{"compound": "Al2 As1 Ga1 In1 Sb3", "space_group": "Cm, monoclinic", "method": "BEEF-vdW", "atomic volume [Å³ per atom]": 30}
{"compound": "Fr1 Lu1 Te2", "space_group": "P6₃/mmc, hexagonal", "method": "DFT (r2SCAN)", "atomic volume [Å³ per atom]": 39}
{"compound": "Cs1 F6 Hg1 Na1", "space_group": "P312, trigonal", "method": "HISS+SOC", "atomic volume [Å³ per atom]": 21}
{"compound": "WTi5", "space_group": "R32", "method": "DFT (LDA)", "atomic volume [Å³ per atom]": 16}
{"compound": "InGa2AlAs4", "space_group": "P-42m", "method": "DFT (r2SCAN)", "atomic volume [Å³ per atom]": 24}
{"compound": "PtNiB2", "space_group": "Pmn21", "method": "optB86b-vdW", "atomic volume [Å³ per atom]": 10}
{"compound": "ZnCdTe2", "space_group": "Pmc21", "method": "DFT (r2SCAN)", "atomic volume [Å³ per atom]": 32}
{"compound": "O4 Pb1 Pt1", "space_group": "I4₁md, tetragonal", "method": "DFT (r2SCAN)", "atomic volume [Å³ per atom]": 12}
{"compound": "LaCuSnS3", "space_group": "P21/m", "system": "-2% biaxial strain in the (001) plane", "method": "DFT (PBEsol)", "atomic volume [Å³ per atom]": 22}
{"compound": "Nb1 Se2 Te2 W1", "space_group": "P6̄m2, hexagonal", "method": "rVV10", "atomic volume [Å³ per atom]": 25}
{"compound": "Ga1 Hf1 Ir1", "space_group": "F4̄3m, cubic", "method": "LAK", "atomic volume [Å³ per atom]": 20}
{"compound": "Zr6Al2GaC3", "space_group": "C2/m", "system": "-1% biaxial strain in the (001) plane", "method": "DFT (r2SCAN)", "atomic volume [Å³ per atom]": 17}
{"compound": "As3 Bi1 Ti2", "space_group": "Fmm2, orthorhombic", "method": "HISS", "atomic volume [Å³ per atom]": 18}
{"compound": "CdAs2PbO6", "space_group": "R3", "method": "r²SCAN+rVV10", "atomic volume [Å³ per atom]": 16}
{"compound": "Si2SSe3", "space_group": "C2", "method": "DFT (r2SCAN)", "atomic volume [Å³ per atom]": 25}
{"compound": "ordered CdS₀.₂₅Te₀.₇₅", "space_group": "Pmn2₁, orthorhombic", "method": "HISS", "atomic volume [Å³ per atom]": 32}
{"compound": "strontium orthovanadate", "space_group": "R3̄m, rhombohedral", "system": "(0001) biaxial strain, ε = -3.6%", "observed": "unstrained Sr3V2O8 (R-3m): volume = 14.10 Å³/atom (diffraction)", "method": "PET-OMAD-S+D3(BJ) (machine-learned potential)", "atomic volume [Å³ per atom]": 13}
{"compound": "Hg1 S4 Sb2", "space_group": "C2/m, monoclinic", "method": "r²SCAN+D3(BJ)", "atomic volume [Å³ per atom]": 25}
{"compound": "CdZnIn4O8", "space_group": "R3m", "system": "+1.6% biaxial strain in the (0001) plane", "method": "hybrid DFT (HSE06)", "atomic volume [Å³ per atom]": 13}
{"compound": "Ir1 Nb3 Ni2", "space_group": "P4/mmm, tetragonal", "method": "HISS", "atomic volume [Å³ per atom]": 14}
{"compound": "La2Ti2O7", "space_group": "C2/m", "observed": "La2Ti2O7 (P21): volume = 12.65 Å³/atom (diffraction)", "method": "M06-SX", "atomic volume [Å³ per atom]": 16}
{"compound": "In2 Li1 Ru1", "space_group": "Fm3̄m, cubic", "observed": "volume = 16.69 Å³/atom (diffraction)", "method": "vdW-DF", "atomic volume [Å³ per atom]": 18}
{"compound": "Pd1 Ta2 Zn2 Zr1", "space_group": "I4mm, tetragonal", "method": "DFT (r2SCAN)", "atomic volume [Å³ per atom]": 17}
{"compound": "rubidium auride", "space_group": "Fm3̄m, cubic", "observed": "RbAu (Pm-3m): volume = 34.41 Å³/atom (293 K, diffraction)", "method": "DFT (LDA)", "atomic volume [Å³ per atom]": 36}